DFT results

* Ti4CN3 (Pm-3m), at 7.5 GPa: PBEsol V/N 9.2 Å³ per atom
* rock salt VN: PBE V/N 8.8 Å³ per atom [lab value: volume = 8.79 Å³/atom (diffraction)]
* GaN (P63/mmc): rev-vdW-DF2 V/N 11.7 Å³ per atom [lab value: GaN (P63mc): volume = 11.52 Å³/atom (diffraction)]
* Cl1 H1 Na2 (R-3m), -2.4% biaxial strain in the (0001) plane: MACE-MPA-0 (machine-learned potential) V/N 17.9 Å³ per atom
* anatase-type ZrO2 (I41/amd): PET-MAD-S 1.6+D3(BJ) (machine-learned potential) V/N 14.3 Å³ per atom [lab value: ZrO2 (P21/c): volume = 11.88 Å³/atom (diffraction)]
* ordered Sn0.125Si0.875C (Pm): PBEsol V/N 11.0 Å³ per atom
* ferroelectric LiNbO3 (R3c), +1.5% biaxial strain in the (0001) plane: PET-MAD-S 1.6 (machine-learned potential) V/N 10.8 Å³ per atom [lab value: unstrained LiNbO3 (R3c): volume = 10.55 Å³/atom (diffraction)]
* AlB2-type MgB2 (P6/mmm), +4.5% uniaxial strain along [1-100]: r2SCAN V/N 9.9 Å³ per atom [lab value: unstrained MgB2 (P6/mmm): volume = 9.68 Å³/atom (diffraction)]
* B1 Ga1 P2 (P-4m2), -3% biaxial strain in the (001) plane: PET-MAD-S 1.6 (machine-learned potential) V/N 14.9 Å³ per atom
* Nb1 Se2 (R-3m): rev-vdW-DF2 V/N 22.5 Å³ per atom [lab value: Nb1 Se2 (P-6m2): volume = 21.56 Å³/atom (diffraction)]
* Mo1 Pd1 Te4 (P-3m1): LDA V/N 24.5 Å³ per atom
* O6 Si2 Sn1 (C222), +1.6% biaxial strain in the (001) plane: MACE-MPA-0 (machine-learned potential) V/N 16.6 Å³ per atom
* Fe1 Li2 Ni1 O4 (I-4m2), +1.6% biaxial strain in the (110) plane: PBEsol V/N 8.3 Å³ per atom
* As1 B3 N2 (P63/mmc): LDA V/N 11.7 Å³ per atom
* Co4 Mo1 Ti1 (F-43m): SevenNet-l3i5 (machine-learned potential) V/N 12.2 Å³ per atom
* Fe3 Ni4 Pt1 (R-3m): EAM (force field) V/N 11.3 Å³ per atom
* A15 Mo3Pt (Pm-3n), -0.8% uniaxial strain along [111]: PBEsol V/N 15.2 Å³ per atom [lab value: unstrained Mo3Pt (Pm-3n): volume = 15.50 Å³/atom (diffraction)]
* In2SeS (R3m): LDA V/N 26.1 Å³ per atom
* ordered Ba0.5Ca0.5ZrO3 (Pmm2): PBEsol V/N 14.4 Å³ per atom
* Al2 B1 In1 P4 (P3m1), +0.75% uniaxial strain along [0001]: PBEsol V/N 19.4 Å³ per atom
* ordered Mg0.5Zn0.5O (R-3m), +1.5% uniaxial strain along [11-20]: PET-OMat-S (machine-learned potential) V/N 10.0 Å³ per atom
* Be2 S3 Se2 Zn3 (R3m), -2.25% biaxial strain in the (0001) plane: PBEsol V/N 17.8 Å³ per atom
* Na2CdPb (F-43m): LAK V/N 26.8 Å³ per atom [lab value: volume = 25.22 Å³/atom (diffraction)]
* cubic BaTiO3 (Pm-3m), at 4 GPa: rigid-ion Morse (force field) V/N 12.5 Å³ per atom [lab value: BaTiO3 (Pm-3m) at ambient pressure: volume = 12.86 Å³/atom (diffraction)]